First-principles data

[HSE06] cubic NbRaO3 (space group Pm-3m, cubic): magnetic moment = 0.05 μ_B/atom
[r²SCAN's bands fitted to HSE06's (with spin-orbit coupling)] rhombohedral Cu6Th3Ba3Sb8 (space group R3, rhombohedral), temperature: 300, bands: hse06, carriers: holes, doping: 19: band gap used in the calculation (HSE06 with spin-orbit coupling) = 0.54 eV
[r2SCAN] orthorhombic YLiB4 (space group Cmmm, orthorhombic), spin-orbit: if heavy: ρ(300 K) for 8 nm × 8 nm wire (r2SCAN, SOC-corrected where applicable) = 30.5 μΩ·cm
[r2SCAN] tetragonal Sc2SbO2(103) surface (space group I4/mmm, tetragonal): work function = 3.97 eV
[r2SCAN] BaMnO3 (space group P63cm): magnetic moment = 0.00 μ_B/atom
[r2SCAN] tetragonal ZnGe3Sb2 (space group P-42_1m, tetragonal): formation energy per atom = 0.07 eV per atom
[r2SCAN] Mn2Fe3Ga3 (space group Cmmm): V/N = 12.9 Å³/atom
[HSE06] tetragonal AlGaZnGeN4 (space group I-4, tetragonal): theoretical minimum direct energy gap = 3.42 eV
[r2SCAN] K4ZnSeS2 (space group P-1), (010) surface (remark: perhaps lowered by a distortion): surface formation energy = 0.21 J/m^2
[r2SCAN] tetragonal hafnium titanate (space group I4_1/a, tetragonal): formation energy per atom = -3.57 eV per atom; vs experiment: HfTiO4 (orthorhombic alpha-PbO2 type, disordered, Pbcn): formation enthalpy = -2034 kJ/mol (powder, 298 K, oxide-melt solution calorimetry with tabulated oxide enthalpies)
[r2SCAN] orthorhombic HgAg3Pd4(111) surface (space group Pmmm, orthorhombic): surface formation energy = 1.27 J/m^2
[r²SCAN+rVV10] trigonal Bi3In (space group P-3m1, trigonal): crystallographic density Dx = 9.04 g/cm^3, ΔE vs. competing phases = 32 meV/atom, cohesive energy = 2.56 eV per atom, electronic density of states at the Fermi level N(EF) = 0.14 per eV per atom
[PBEsol] Mo3Ir (space group Pm-3n), (310) surface: surface formation energy = 3.21 J/m^2
[DD-r²SCANH with spin-orbit coupling] tetragonal YLaO2Te (space group I4mm, tetragonal): theoretical bandgap energy = 2.71 eV
[r2SCAN] orthorhombic gallium monoxide (space group Pnnm, orthorhombic): formation energy per atom = -1.73 eV per atom
[PBEsol] tetragonal Cd4NaO4(112) surface (space group I4/m, tetragonal): surface formation energy = 0.58 J/m^2
[r2SCAN] Li2In2AlGe2As (space group Cmc21): formation energy per atom = -0.31 eV per atom
[Meep, on r²SCAN with the gap of HSE06] B1 lead sulfide: WGP extinction ratio at 365 nm = 50.5 dB, optical transmission through the wire-grid polarizer (WGP) at 365 nm = 55 %
[r²SCAN+rVV10] tetragonal Al3AgSb2Te2 (space group P-4m2, tetragonal): formation energy per atom = -0.30 eV per atom
[r²SCAN+rVV10] orthorhombic YBaLiSe3 (space group Cmcm, orthorhombic): formation energy per atom = -2.13 eV per atom
[HSE06] triclinic HfSnB2O6 (space group P-1, triclinic): theoretical minimum direct energy gap = 5.07 eV, theoretical band gap including spin-orbit coupling = 4.99 eV
[r2SCAN] Rb2Ba4Sn7Sb2O24 (space group P-1): formation energy per atom = -2.09 eV per atom
[r²SCAN, with independent particles] cubic SnInTa6 (space group Pm-3, cubic): film extinction coefficient at 193 nm = 2.19, real part of the film's complex refractive index at 193 nm = 1.82, film thickness required to reach an optical density of 3 at 193 nm = 49 nm
[HSE06+D3] trigonal Si2OS3 (space group P-31m, trigonal): formation energy per atom = -1.24 eV per atom
[r²SCAN+rVV10] tetragonal CdAs4(100) surface (space group P4_12_12, tetragonal): surface formation energy = 0.67 J/m^2
[r²SCAN+U] MnFe2O5 (space group Pnnm): magnetic moment = 0.38 μ_B/atom
[r2SCAN] Sr3Pd (space group Pnma): crystallographic density Dx = 3.89 g/cm^3, ΔE vs. competing phases = 12 meV/atom, cohesive energy = 2.72 eV per atom, electronic density of states at the Fermi level N(EF) = 0.56 per eV per atom
[PBEsol] cubic Al6MgLi (space group Fm-3m, cubic): shear modulus = 39 GPa, Young's modulus = 98 GPa
[Meep, on r²SCAN+U with the gap of HSE06] La3WO7 (space group P21/m): WGP extinction ratio at 365 nm = 0.7 dB, optical transmission through the wire-grid polarizer (WGP) at 365 nm = 95 %
[r2SCAN] orthorhombic lanthanum rhodate: formation energy per atom = -2.40 eV per atom
[phonons alone in r²SCAN, at 300 K] Li4Si2H (space group C2/m): electronic mean free path ℓ at T = 300 K calculated with r²SCAN = 22.0 nm
[r2SCAN] Ca4YIr (space group I4/m): B0 = 24 GPa